compound  symmetry  case  functional  remark  result  experiment
tricobalt tetraoxide (Co3O4)  Fd-3m, no. 227  -  CHGNet 0.3.0 (machine-learned potential)  without LO-TO splitting  highest Γ-point phonon frequency 431 1/cm  highest zone-centre phonon 691 cm⁻¹ (normal cubic spinel, Raman)
YScGaN3  P3m1, no. 156  -1% uniaxial strain along [11-20]  PET-MAD-S 1.6 (machine-learned potential)  -  cell volume per atom 11.7 Å^3/atom  -
ordered In0.75Ga0.25  Fm-3m, no. 225  -  PBEsol  -  unit-cell edge length a 7.256 Å; crystal density 7.202 g/cm^3; avg. NN distance r_NN 3.142 Å  -
titania(B)  -  -1.6% biaxial strain in the (001) plane  PET-OMat-S (machine-learned potential)  -  E_strained − E_unstrained 6.671 meV atom⁻¹; average in-plane normal stress (+ tensile, − compressive) -5.436 GPa  -
InBN2  P3m1, no. 156  at 4 GPa  GW (G0W0 from PBE)  -  theoretical band gap 1.62 eV  -
Sr2MnCoO6  P4/mmm, no. 123  -  MACE-MPA-0 (machine-learned potential)  -  bulk elastic modulus 117 GPa  -
LiGe2N3  Cmc21, no. 36  on the lattice of LiSi2N3  PBEsol  -  average electron effective mass 0.34 m_0  -
orthorhombic silicon(IV) selenide  -  +1% biaxial strain in the (100) plane, other dimensions held  SevenNet-0+D3(BJ) (machine-learned potential)  doubtful: it relaxed to a cell whose proportions differ from the given one's by over 8%  E_strained − E_unstrained 0.730 meV atom⁻¹; average in-plane normal stress (+ tensile, − compressive) 0.422 GPa  -